Calculated properties

ordered PbS0.5Se0.5 (P4/mmm) by optB88-vdW => cell volume per atom 29 Å³ per atom
intermetallic Ti2RhCu (P4/mmm) by WC => calculated electronic band gap 0.0 eV
In3GaAl2N6 (Cm), +2% biaxial strain in the (100) plane, other dimensions held by PBE+D3 => CBM effective mass 0.11 mₑ
β′-AuZn, P = 12 GPa by DFT-PBE => cell volume per atom 15 Å³ per atom; vs measured: AuZn (Pm-3m) at ambient pressure: volume 16.23 Å³/atom (diffraction)
Ga3P2Sb (P3m1) by PET-OMat-S (machine-learned potential) => cell volume per atom 24 Å³ per atom
intermetallic FeRhAl2 (Fm-3m) by DFT-PBEsol => K_0 201 GPa
palladium platinum telluride (PdPtTe2) (P-3m1), +2.4% axial strain in the [1-100] direction by DFT-PBEsol => mean ε_trans -0.971 %
titanium molybdenum telluride (TiMoTe4) (P-6m2), +2.4% equibiaxial strain in (0001), other strain components zero by r²SCAN+SOC => mean density of states in a window of roughly ±0.2 eV centred on E_F 0.252 states/eV per atom
cubic ZrO2 (Fm-3m) by DFT-r2SCAN (remark: without LO-TO splitting) => highest Γ-point phonon frequency 574 1/cm; vs measured: ZrO2 (monoclinic, P21/c): highest zone-centre phonon 757 cm⁻¹ (highest Raman-active mode, Raman spectroscopy)
ordered SrHf0.5Ti0.5O3 (Pmm2), -1.5% biaxial strain parallel to (001) by DFT-r2SCAN => cell volume per atom 13 Å³ per atom
ZrSi2C3 (P63mc) by DFT-PBE => E_form -0.1 eV atom⁻¹
Ga2Al2As3Sb (Pm), on the lattice of Ga2Al2P3Sb by DFT-HSE06 => calculated electronic band gap 1.3 eV
scandium indium gallium nitride (Sc3In3GaN7) (R3m) by DFT-PBEsol => E_form -0.8 eV atom⁻¹
SnO (Cmce), started as Cmce by PBE+D3(BJ) => calculated electronic band gap 1.2 eV; vs measured: SnO (P4/nmm): band gap 0.7 eV (indirect, optical absorption)
Pb2SbNbO6 (Amm2), +2% equibiaxial strain in (010), other strain components zero by DFT-PBE => nearest-neighbor distance averaged over all atoms 2.000 Å, shortest bond length from O to its first coordination sphere 1.827 Å, first-shell O bond distance (max.) 1.984 Å
calcium copper oxide (CaCu2O2) (I41/amd) by DFT-PBE => lowest q = 0 optical phonon frequency ν_opt (minus sign if imaginary) -27.10 1/cm, average electronic part of the relative permittivity 6.410, direction-averaged n(0) 2.532
ordered Ga0.5Al0.5P (P-4m2), [001] axis strained by +1.5%, remaining dimensions unchanged by DFT-PBEsol => strain energy per atom 1.742 meV/atom, tension-positive uniaxial stress 1.948 GPa
copper gallium silicide (CuGaSi) (P4/nmm), -4.5% equibiaxial strain in (001), other strain components zero by DFT (LDA) (remark: doubtful) => strain energy per atom 47.93 meV/atom
rock salt strontium oxide (Fm-3m) by DFT-PBE => cell volume per atom 18 Å³ per atom; vs measured: volume 17.19 Å³/atom (298 K, diffraction)
ordered HgSe0.8Te0.2 (Imm2) by Stillinger-Weber (force field) (remark: without LO-TO splitting) => highest Γ-point phonon frequency 214 1/cm
AlB5P6 (Amm2) by PBE+D3(BJ) => cell volume per atom 16 Å³ per atom
Al3As2PO12 (C2), [001] axis strained by +1.6%, remaining dimensions unchanged by DFT-PBE => CBM effective mass 0.65 mₑ
Li2PdS2 (Immm) by DFT-PBEsol => cell volume per atom 18 Å³ per atom
GaAl6PAs6 (Imm2) by PET-MAD-S 1.6 (machine-learned potential) => cell volume per atom 23 Å³ per atom
ScSbSe2Te, nanosheet by DFT-PBEsol => CBM depth below vacuum 5.1 eV
ordered Sn0.5Si0.5O2 (Cmmm), constrained to the SnGeO4 lattice by DFT-PBEsol (remark: without LO-TO splitting) => highest Γ-point phonon frequency 731 1/cm
OsSbS (P21/c), +4.5% uniaxial strain along [100] by DFT-PBEsol => a 6.491 Å, unit cell dimension b 6.075 Å, cell parameter along the c axis 6.230 Å, D_calc 10.12 g/cm³, nearest-neighbor distance averaged over all atoms 2.448 Å, shortest bond length from Os to its first coordination sphere 2.353 Å; vs measured: unstrained OsSbS (arsenopyrite type, P21/c): density 10.35 g/cm³ (298 K, X-ray density)
ordered In0.25Ga0.25Al0.5Sb0.25As0.75 (Amm2) by MACE-MPA-0 (machine-learned potential) => cell volume per atom 26 Å³ per atom
Ga2NP (P3m1), +1% biaxial strain parallel to (0001) by SCAN => mean density of states in a window of roughly ±0.2 eV centred on E_F 0.067 states/eV per atom
ordered In0.2Sc0.8N (I4/m) by r²SCAN+D3(BJ)-ATM => CBM effective mass 0.53 mₑ
BaPb3Al2Nb2O12 (I4mm) by DFT-r2SCAN => cell volume per atom 12 Å³ per atom
barium titanium tin oxide (Ba2TiSnO6) (P4/mmm) by DFT (LDA) => cell volume per atom 13 Å³ per atom